Simulation summary

## Sr2AuAsO6 in C2/m
SCAN results
calculated electronic band gap: 2.10 eV

## In2NP in #156, P3m1 order with 50% unlike pairs
PBEsol results
calculated electronic band gap: 0.00 eV

## InAlO3 in #161, on the lattice of BiAlO3
DD-r2SCANH results
calculated electronic band gap: 4.35 eV

## Al4Bi3Sb in #107
HSE06 results
remark: doubtful: it relaxed to a cell whose proportions differ from the given one's by over 8%
calculated electronic band gap: 0.00 eV

## LiBGeS4 in #82, I-4 order with 100% unlike pairs
evGW0@r2SCAN results
calculated electronic band gap: 4.43 eV

## Ti3TaNb2GeSi2 in #8
v2-sregTM results
calculated electronic band gap: 0.00 eV

## Mn3Sn in #194
HSE06 results
calculated electronic band gap: 0.00 eV

## chalcopyrite AgAlSe2, -0.5% biaxial strain in the (001) plane
HSE06 results
calculated electronic band gap: 2.33 eV
experiment: unstrained AgAlSe2 (chalcopyrite, I-42d): band gap 2.55 eV

## MgScAlTe4 in #82, +1% uniaxial strain along [110], other dimensions held
HSE06 results
calculated electronic band gap: 2.15 eV

## AsNS2Cl6 in #71, on the lattice of SbNS2Cl6
rev-vdW-DF2 results
calculated electronic band gap: 0.56 eV

## Hg2CrAl3O8 in R-3m
HSE06 results
calculated electronic band gap: 2.88 eV

## C10H8 in P21/c, at 1.5 GPa
B3PW91 results
calculated electronic band gap: 4.11 eV
experiment: C10H8 (P21/c) at ambient pressure: optical gap 3.9 eV (lowest singlet exciton)

## InGaAl4Se6 in #8, +2.25% shear strain between [010] and [001]
SCAN+rVV10 results
calculated electronic band gap: 1.95 eV

## Ga7AlSe5S3 in P3m1, at 2 GPa
HSE06+D3 results
calculated electronic band gap: 1.79 eV

## Sc2Zn2O5 in #164
HSE06 results
calculated electronic band gap: 4.12 eV

## MnTeS2 in #166, -2% biaxial strain in the (0001) plane
HSE06 results
calculated electronic band gap: 0.00 eV

## BeTe in #164
LDA results
calculated electronic band gap: 1.74 eV
experiment: BeTe (zincblende, F-43m): band gap 2.7 eV

## ZrSn3S7Te in P3m1, -1.6% uniaxial strain along [1-100]
HSE06 results
calculated electronic band gap: 0.00 eV

## SrMoO3 in Imma, -1.6% biaxial strain in the (001) plane
HSE03 results
calculated electronic band gap: 0.00 eV

## GaAl4PAs4 in #160
PBEsol results
calculated electronic band gap: 1.17 eV

## Pt2Ge2TeSe in P21, +2% uniaxial strain along [010]
LDA results
remark: doubtful: the gap is so narrow that the bands may be crossed or inverted
calculated electronic band gap: 0.03 eV

## wurtzite AlN in #186
HSE06 results
calculated electronic band gap: 5.62 eV
experiment: band gap 6.2 eV (2H, direct)

## fluorite-type FeSi2, +1.5% shear strain between [110] and [001]
HSE06 results
calculated electronic band gap: 0.00 eV
experiment: unstrained FeSi2 (β, Cmce): band gap 0.87 eV (pseudo-direct, approximate)

## MgZnBiSbN4 in #7, +2% biaxial strain in the (001) plane
HSE06 results
calculated electronic band gap: 1.78 eV